* Sr₄Zr₃TiO₁₂ (P1̄, No. 2): HSE06 high-frequency relative permittivity 4.25, index of refraction 2.06, birefringence magnitude 0.014, reflectance in the transparent region below the gap 0.120, αe 33.3 Å³ per formula unit
* Ba2ZnSbN (P21/m): r²SCAN and r²SCAN+rVV10 high-frequency relative permittivity 8.65, lattice contribution to the static dielectric constant 13.1, index of refraction 2.94, birefringence magnitude 0.678, reflectance in the transparent region below the gap 0.243, αe 24.2 Å³ per formula unit
* Ba₄Cu₂O₇ (P2₁/c, No. 14): r2SCAN high-frequency relative permittivity 6.26, lattice contribution to the static dielectric constant 9.16, index of refraction 2.50, birefringence magnitude 0.076, reflectance in the transparent region below the gap 0.184, αe 31.7 Å³ per formula unit
* scheelite LuNbO₄ (I4₁/a, No. 88): r2SCAN high-frequency relative permittivity 4.59, lattice contribution to the static dielectric constant 15.8, index of refraction 2.14, birefringence magnitude 0.078, reflectance in the transparent region below the gap 0.132, αe 9.27 Å³ per formula unit
* Fe₃OF₅ (C2/m, No. 12): HSE06 high-frequency relative permittivity 2.91, index of refraction 1.71, birefringence magnitude 0.107, reflectance in the transparent region below the gap 0.068, αe 9.85 Å³ per formula unit
* Ca4MgNi3Si8O24 (C2): HSE06 high-frequency relative permittivity 2.98, index of refraction 1.73, birefringence magnitude 0.037, reflectance in the transparent region below the gap 0.071, αe 41.5 Å³ per formula unit
* Ag₂CdO₄ (I4₁/a, No. 88): HSE06 high-frequency relative permittivity 7.56, index of refraction 2.75, birefringence magnitude 0.502, reflectance in the transparent region below the gap 0.218, αe 14.2 Å³ per formula unit
* KSmSe₂ (R3̄m, No. 166): r²SCAN and r²SCAN+rVV10 high-frequency relative permittivity 5.11, lattice contribution to the static dielectric constant 6.91, index of refraction 2.26, birefringence magnitude 0.325, reflectance in the transparent region below the gap 0.149, αe 16.4 Å³ per formula unit
* rock-salt KH: HSE06 high-frequency relative permittivity 2.56, index of refraction 1.60, birefringence magnitude 0.000, reflectance in the transparent region below the gap 0.053, αe 3.71 Å³ per formula unit [measured: refractive index = 1.453 (at 589 nm, 298 K)]
* Ba₄OI₆ (P6₃mc, No. 186): HSE06 high-frequency relative permittivity 3.79, index of refraction 1.95, birefringence magnitude 0.006, reflectance in the transparent region below the gap 0.103, αe 49.7 Å³ per formula unit
* TlV₅S₈ (Cm, No. 8): HSE06 high-frequency relative permittivity 10.5, index of refraction 3.24, birefringence magnitude 0.468, reflectance in the transparent region below the gap 0.280, αe 46.6 Å³ per formula unit
* β-BiB₃O₆ (P2₁/c, No. 14): HSE06 high-frequency relative permittivity 3.47, index of refraction 1.86, birefringence magnitude 0.071, reflectance in the transparent region below the gap 0.091, αe 11.2 Å³ per formula unit [measured: BiB3O6 (C2): refractive index = 1.7585 (single crystal, least principal value); BiB3O6 (monoclinic, C2): electronic permittivity = 3.3 (single crystal, along c, 300 K, polarized IR reflectivity)]